According to PBEsol, IrRh2Fe3Pd2 intermetallic [No. 69] has a volume per atom of 13.3 Å³/atom.

At the PET-MAD-S 1.6 (machine-learned potential) level, BaIr2Tl5 intermetallic [No. 71] shows a volume per atom of 26.0 Å³/atom.

At the HSE06 level, Fe7 O12 Si2 [No. 15] shows a volume per atom of 10.2 Å³/atom.

According to MACE-MPA-0 (machine-learned potential), corundum-type V2O3 has a volume per atom of 10.7 Å³/atom. In the lab, it shows a volume of 9.88 Å³/atom (diffraction).

At the r2SCAN+D3(BJ) level, CdAl2GeO6 [P-3m1] shows a volume per atom of 11.1 Å³/atom.

At the r2SCAN level, PbSnMgTe3 (lead tin magnesium telluride) [No. 44] ((100) in-plane biaxial strain of +3%) shows a volume per atom of 32.7 Å³/atom.

At the PBEsol level, Al3NiPt intermetallic [No. 156] shows a volume per atom of 14.7 Å³/atom.

At the GAM level, FeIr4In3 intermetallic [No. 123] ((001) in-plane biaxial strain of -1.2%) (remark: doubtful: it relaxed to a cell whose proportions differ from the given one's by over 8%) shows a volume per atom of 16.4 Å³/atom.

According to PBEsol, Bi2 Ge1 Mg1 [No. 123] has a volume per atom of 25.3 Å³/atom.

According to r2SCAN, ordered Ag2Si0.5Ge0.5S3 [No. 1] (-2% [100] uniaxial strain) has a volume per atom of 21.5 Å³/atom.

According to optPBE-vdW, UCu2 [Cmcm] (remark: doubtful: the cell isn't fully relaxed) has a volume per atom of 17.1 Å³/atom.

According to r2SCAN+SOC, CuAuSn intermetallic [No. 139] ((001) in-plane biaxial strain of +3%) has a volume per atom of 18.5 Å³/atom.

According to optB88-vdW, TaS2 (tantalum sulfide) [No. 42] (input cell in Fmm2, No. 42) has a volume per atom of 19.8 Å³/atom. Experiment gives TaS2 (P63/mmc) a volume of 19.18 Å³/atom (diffraction).

According to rVV10, C2H9N11O8 [No. 15] (pressure: 0.5 GPa) has a volume per atom of 9.0 Å³/atom. Experiment gives C2H9N11O8 (C2/c) at ambient pressure a volume of 9.18 Å³/atom (100 K, diffraction).

At the LAK level, Mg2PdAl [P4/mmm] (-1.2% uniaxial strain along [100]) shows a volume per atom of 17.2 Å³/atom.

At the r2SCAN-L level, CsLi2Cl3 (cesium lithium chloride) [No. 115] shows a volume per atom of 24.5 Å³/atom.